{"formula": "Ca2SeTe", "sg": "R-3m", "case": "-3% biaxial strain in the (10-10) plane", "xc": "PET-OMAD-S (machine-learned potential)", "V/N [Å³/atom]": 27.0}
{"formula": "AlCu", "sg": "Pm-3m", "xc": "DFT (PBEsol)", "V/N [Å³/atom]": 13.0, "measured": "AlCu (C2/m): volume 14.03 Å³/atom (diffraction)"}
{"formula": "CoFe6Ni5", "sg": "P4/mmm, tetragonal", "case": "under biaxial strain of +3% in the (001) plane", "xc": "DFT (PBEsol)", "spin polarization around the Fermi energy [%]": -45.03, "highest spin magnetic moment among all atomic sites [μ_B]": 2.628, "mean in-plane normal stress in the tension-positive convention [GPa]": 6.401}
{"formula": "rutile F2Fe", "sg": "P42/mnm, tetragonal", "xc": "WC", "remark": "not the ground state", "magnetic moment per atom [μB per atom]": 1.33, "measured": "F2Fe (amorphous): saturation moment per atom 1.3 μB (film, approximate; saturated at high field, below 21 K, magnetization)"}
{"formula": "B1 PbS", "xc": "rev-vdW-DF2", "V/N [Å³/atom]": 26.5, "measured": "volume 25.91 Å³/atom (150 K, diffraction)"}
{"formula": "Ga2Al3As5", "sg": "R3m", "xc": "DFT-LDA", "theoretical energy gap [eV]": 0.80}
{"formula": "FeCoF2Cl2", "sg": "Cmmm", "xc": "DFT (PBEsol)", "magnetic moment per atom [μB per atom]": 0.25}
{"formula": "Mg3ZnSi4As8", "sg": "P1", "xc": "GLLB-SC", "electron band mass [m_0]": 0.19}
{"formula": "GaBNP", "sg": "P-6m2", "xc": "PET-OMAD-S+D3(BJ) (machine-learned potential)", "V/N [Å³/atom]": 14.1}
{"formula": "LaLuRu6Si4", "sg": "P6/mmm, hexagonal", "xc": "r2SCAN meta-GGA", "unit cell dimension a [Å]": 5.574, "lattice constant c [Å]": 7.227, "D_calc [g/cm^3]": 8.819, "mean nearest-neighbour (NN) spacing [Å]": 2.543, "smallest first-neighbour distance of lutetium [Å]": 3.218, "distance from lutetium to the furthest atom in its first coordination sphere [Å]": 3.613}
{"formula": "Cl8Hf3Na2", "sg": "R3m, rhombohedral", "case": "biaxially strained by +4.5% in the (11-20) plane, cell otherwise fixed", "xc": "rev-vdW-DF2", "remark": "doubtful: the gap is so narrow that the bands may be crossed or inverted", "theoretical E_g (direct) [eV]": 0.352}
{"formula": "Fe", "sg": "Fm-3m, cubic", "xc": "DFT (PBEsol)", "remark": "doubtful", "mean density of states in a window of roughly ±0.2 eV centred on E_F [states/eV per atom]": 1.602, "Fermi-surface average of v_F [10⁵ m/s]": 3.778, "Hill-averaged shear modulus G_H [GPa]": 196.1, "Young's modulus E in the Hill approximation [GPa]": 488.4, "elastic stiffness c11 [GPa]": 475.9, "elastic stiffness c12 [GPa]": 242.2, "measured": "Fe (Im-3m): shear modulus 78 GPa (polycrystal, 300 K), Young's modulus 210 GPa (welded)"}
{"formula": "ilmenite-type MnO3Sn", "xc": "PBEsol+U", "highest spin magnetic moment among all atomic sites [μ_B]": 4.543}
{"formula": "Si2COS", "sg": "Cc", "case": "-1.6% uniaxial strain along [010]", "xc": "PBE0@PBE", "theoretical energy gap [eV]": 4.46}
{"formula": "beta-N4Si3", "sg": "P63/m, hexagonal", "case": "under biaxial strain of +2.4% in the (0001) plane", "xc": "HSE06@PBE", "theoretical energy gap [eV]": 5.66, "measured": "unstrained N4Si3 (amorphous): band gap 5.0 eV (stoichiometric)"}
{"formula": "Cs2LiPb3I9", "sg": "P-3m1", "xc": "DFT (PBE)", "remark": "without LO-TO splitting", "ω_max(Γ) [cm^-1]": 120}
{"formula": "CuGeO2", "sg": "P4/nmm", "case": "at 5 GPa", "xc": "r2SCAN meta-GGA", "mean density of states in a window of roughly ±0.2 eV centred on E_F [states/eV per atom]": 0.281}
{"formula": "GaAl3O6", "sg": "Cm", "case": "+1.5% biaxial strain in the (001) plane", "xc": "DFT (PBEsol)", "unit cell dimension a [Å]": 12.13, "b-axis length [Å]": 3.005, "lattice constant c [Å]": 5.641, "D_calc [g/cm^3]": 4.104, "mean nearest-neighbour (NN) spacing [Å]": 1.807, "smallest first-neighbour distance of oxygen [Å]": 1.764}
{"formula": "CoGe", "sg": "P63/mmc, hexagonal", "xc": "DFT (PBEsol)", "remark": "doubtful: it includes the strain energy of another functional's geometry", "formation energy [eV/atom]": -0.14}
{"formula": "FeHfTi2", "sg": "P4/mmm, tetragonal", "xc": "DFT-LDA", "unit cell dimension a [Å]": 2.956, "lattice constant c [Å]": 6.864, "D_calc [g/cm^3]": 9.140, "mean nearest-neighbour (NN) spacing [Å]": 2.618}
{"formula": "SnSi4Ge5", "sg": "I-4", "case": "+1.6% uniaxial strain along [001], other dimensions held", "xc": "r2SCAN meta-GGA", "theoretical energy gap [eV]": 0.71}
{"formula": "AlMo6Pt", "sg": "Pm-3, cubic", "xc": "DFT-LDA", "mean density of states in a window of roughly ±0.2 eV centred on E_F [states/eV per atom]": 0.518}
{"formula": "ordered Sn0.25Si0.75C", "sg": "Pmm2, orthorhombic", "xc": "PBE0", "theoretical E_g (direct) [eV]": 2.795}
{"formula": "Li2MoO6Ti", "sg": "R-3, rhombohedral", "case": "constrained to the Li2HfMoO6 lattice", "xc": "PBEsol0", "theoretical E_g (direct) [eV]": 3.636}